Simulation summary

the intermetallic TaNbAl6 (0 1 0) surface in C2/m (5.8 Å film) was studied in optB88-vdW, where its density of states within about 0.2 eV of the Fermi level equals 0.701 states/eV per atom.
Within DFT-r2SCAN, Mg2PbP2 in P-4m2 is found to have a volume of 22.0 Å³/atom.
As_Se (site 2 of 2) in a sheet of Al6Te2SSe3 (1 in 9) was studied in DFT-PBE, where its net spin moment of the cell equals 1 μB and its largest spin moment on one atom equals 0.214 μB.
Within DFT-PBEsol, a (010) film of ZrNi (about 10 Å thick, with Hf for the outermost Zr) is found to have a density of states within about 0.2 eV of the Fermi level of 0.914 states/eV per atom.
Within DFT (LDA), a 2D sheet of WMoS4 (tungsten molybdenum sulfide) in Cm (1 layer) is found to have an electron affinity of 4.28 eV.
Within DFT-r2SCAN, HfO2 (hafnium oxide) in P4_2/nmc is found to have a volume of 11.1 Å³/atom. Experimentally, HfO2 (P21/c) has a volume of 11.53 Å³/atom (diffraction).
the MgSnCTe (11-20) surface in R3m (5.8 Å film) was studied in DFT-PBE, where its mean distance to the nearest neighbour equals 2.159 Å, its distance between the film's outermost nuclei equals 5.552 Å and its shortest distance between two atoms equals 1.360 Å.
A (1 0 0)-oriented surface of CaGa3Si (calcium gallium silicide) in I4mm (4.5 Å film) was studied in PBE+D3, where its density of states within about 0.2 eV of the Fermi level equals 0.577 states/eV per atom.
Within DFT-PBEsol, neutral V_In in rock-salt InN (32-atom cell, N-rich) is found to have a formation energy of 4.18 eV.
B_C in NbMoCN in P3m1 (1 in 9) was studied in SevenNet-l3i5 (machine-learned potential), where its substitution energy equals -0.58 eV.
Within rVV10, a 2D sheet of PbO (lead oxide) in P4/nmm (4 layers) is found to have a cleavage energy of 0.46 J/m2.
Within DFT-r2SCAN, neutral V_Mo in BaMo6S8 (barium molybdenum sulfide) in R-3 (30-atom cell) is found to have a mean outward shift of the defect site's first shell of neighbours of -0.014 Å and a largest shift of a host atom of 0.152 Å.
B31 NiSi was studied in DFT-PBE, where its lattice constant a equals 5.186 Å, its lattice constant b equals 3.356 Å and its lattice constant c equals 5.619 Å. Experiment gives NiSi (Pnma) a = 5.175, b = 3.332, c = 5.609 Å (diffraction, on the paper's own axes).
Within DFT-PBEsol, the GeSiCSn (11-20) surface in P3m1 (3.7 Å film) is found to have an ionization potential of 4.84 eV.
Within DFT-r2SCAN, S substituting for P (site 2 of 5) in a sheet of Ge5SiAsP5 (20% S) is found to have a work function of 4.76 eV.
Ge_Ga (next to 1 In and 3 Se) in In2Ga2SSe3 in P3m1 (under +1% of biaxial strain in the (0001) plane (on the ordered crystal's own axes), 1 in 8) was studied in PBE+D3(BJ), where its lattice constant a equals 3.889 Å, its lattice constant c equals 16.06 Å, its mean distance from the doped site to its 4 nearest neighbours equals 2.602 Å and its change in volume per atom equals -0.011 %.
Within PW91+SOC, InSb (indium antimonide) in P4/mmm is found to have a density of states within about 0.4 eV of the Fermi level of 0.579 states/eV per atom.
Within PBE+SOC, the (100) surface of PtPdGeSi in Pmn21 (3.6 Å film) is found to have a density of states within about 0.2 eV of the Fermi level of 0.567 states/eV per atom.
Within TPSS, the PtPdSe2S2 (0 0 1) surface in P2_1/c (11.3 Å film) is found to have an ionization potential of 4.60 eV.
A 2D sheet of HfSnSe2S2 was studied in PET-MAD-S 1.6+D3(BJ) (machine-learned potential), where its energy of mixing from HfSnS4 and HfSnSe4 as such sheets equals 1.387 meV/atom.
CdZnTe2 (cadmium zinc telluride) in R3m was studied in DFT-PBE, where its lattice constant a equals 4.518 Å and its lattice constant c equals 22.27 Å.
the NiAs-type BiNi (10-10) surface (10.7 Å film) was studied in PW91, where its density of states within about 0.2 eV of the Fermi level equals 0.685 states/eV per atom.
Within DFT (LDA), SnSiO4 in Cmmm is found to have a lattice constant a of 6.222 Å, a lattice constant b of 6.378 Å and a lattice constant c of 2.934 Å.
Within DFT-PBE, a (1 0 0)-oriented surface of IrNiSi2 (iridium nickel silicide) in Pmn2_1 (3.5 Å film) is found to have a mean distance to the nearest neighbour of 2.245 Å, a distance between the film's outermost nuclei of 1.815 Å and a shortest distance between two atoms of 2.223 Å.
Within WC, a neutral Zn vacancy (next to 4 Te) in Zn5SSe2Te2 in Cm (30-atom cell) is found to have a largest spin moment on one atom of 0.023 μB.
A 2D sheet of 2H-SnS2 in P-3m1 (1 layer) was studied in DFT-HSE06, where its theoretical smallest direct gap equals 2.683 eV. As measured, bulk SnS2 (P-3m1) has a smallest direct gap of 2.88 eV (optical measurement).
Within DFT-PBE, intermetallic Li2AgSn in F-43m is found to have a formation energy of -0.38 eV/atom.
Within DFT-PBEsol, a (0 1 0)-oriented surface of YNbO4 (yttrium niobium oxide) in P2/c (10.8 Å film) is found to have an ionization potential of 7.07 eV.
Within r2SCAN+rVV10, neutral V_O in IrO2 (iridium oxide) in P4_2/mnm (24-atom cell) is found to have a density of states within about 0.4 eV of the Fermi level of 0.466 states/eV per atom.
Se_Sb (site 2 of 2) in Ga2AsSb in R3m (1 in 8) was studied in DFT-r2SCAN, where its lattice constant a equals 4.174 Å, its lattice constant c equals 40.91 Å, its mean distance from the doped site to its 4 nearest neighbours equals 2.587 Å and its change in volume per atom equals -0.231 %.
Within DFT-PBEsol, the intermetallic NiFe (10-10) surface in R-3m (3.6 Å film) is found to have a work function of 4.68 eV.
the Zn2SeTe (1 0 0) surface in Pmn2_1 (8.3 Å film) was studied in HSE06@PBE, where its electron affinity equals 3.11 eV.